DFT results

At the PET-OMAD-S (machine-learned potential) level, TlPbI2Br (#47) (at 1 GPa) shows a V/N of 38.3 Å³ per atom.

According to PET-MAD-S 1.6 (machine-learned potential), Au6In2Sn (#12) has a V/N of 20.2 Å³ per atom.

At the vdW-DF level, CH4 (#217) (at 0.5 GPa) shows a V/N of 9.6 Å³ per atom.

At the rVV10 level, C3H9ClSi (P21/m) shows a V/N of 10.7 Å³ per atom. Experimentally, it has a volume of 11.72 Å³/atom (157 K, diffraction).

At the HSE06 hybrid DFT level, WO3 (#113) (-0.8% uniaxial strain along [001]) shows a V/N of 13.9 Å³ per atom. Experimentally, unstrained WO3 (P21/c) has a volume of 13.22 Å³/atom (diffraction).

According to r2SCAN meta-GGA, In6AlP5Sb2 (#160) (+2.4% biaxial strain in the (0001) plane) has a V/N of 28.4 Å³ per atom.

According to mBEEF, La6C2InSb (#225) has a V/N of 27.9 Å³ per atom.

At the PET-OMAD-S (machine-learned potential) level, Ba2FeCu3Ga10 (Cm) shows a V/N of 18.2 Å³ per atom.

According to HSE06 hybrid DFT, TlC4O2F2 (#2) (-0.75% uniaxial strain along [010]) (remark: doubtful: it relaxed to a cell whose proportions differ from the given one's by over 8%) has a V/N of 14.9 Å³ per atom. In the lab, unstrained TlC4O2F2 (P-1) shows a volume of 13.59 Å³/atom (293 K, diffraction).

At the DFT (PBEsol) level, Cu3In2 (Fddd) shows a V/N of 16.1 Å³ per atom.

At the DFT (PBEsol) level, TaV2C2 (Cmc21) shows a V/N of 10.5 Å³ per atom.

At the r2SCAN meta-GGA level, CdMg7S6Se2 (#156) (+3% biaxial strain in the (0001) plane) shows a V/N of 24.7 Å³ per atom.

At the DFT (PBEsol) level, HfSiO4 (#65) shows a V/N of 10.1 Å³ per atom. In experiments on HfSiO4 (I41/amd), the volume is 10.73 Å³/atom (diffraction).

At the PBEsol+D3 level, Ag3PS4 (I-42m) (-3% biaxial strain in the (001) plane) shows a V/N of 20.2 Å³ per atom. When unstrained Ag3PS4 (Pmn21) is measured, the volume is 21.32 Å³/atom (diffraction).

According to DFT (PBEsol), Cs2AgBiCl6 double perovskite (#225) has a V/N of 30.4 Å³ per atom. Experimentally, Cs2AgBiCl6 (Fm-3m) has a volume of 31.43 Å³/atom (293 K, diffraction).

At the r2SCAN meta-GGA level, Sr3V2O8 (#166) (-1% biaxial strain in the (10-10) plane) shows a V/N of 14.0 Å³ per atom. Experimentally, unstrained Sr3V2O8 (R-3m) has a volume of 14.10 Å³/atom (diffraction).